LiBiTe2 in R-3m by r²SCAN+rVV10 -> volume 29.3 Å3/atom
SrLaFe2N3 in C2 by r2SCAN -> maximum local magnetic moment 2.36 μ_B, magnetization 0.00 T, min(E_non-FM) − EFM -408 meV per magnetic atom
orthorhombic ruthenium diboride by r2SCAN -> volume 9.0 Å3/atom; vs lab value: volume = 8.97 Å³/atom (diffraction)
CaSnSiS4 in Pnma by r²SCAN+rVV10 -> volume 25.0 Å3/atom
Zn2(TeO3)Br2 in Pccn by HSE06 -> theoretical band gap Eg 4.55 eV
CaMg2Sb2 in P-3m1 by r2SCAN -> magnetization M 0.00 μ_B/atom
BaCuP in P-6m2 by r²SCAN+rVV10 -> theoretical band gap Eg 0.12 eV
Li2PdPt in P-6m2, species: O2 by optB86b-vdW -> −ΔE_rxn for O2 uptake 9.36 eV per molecule, first-step O2 uptake by mass 1.0 %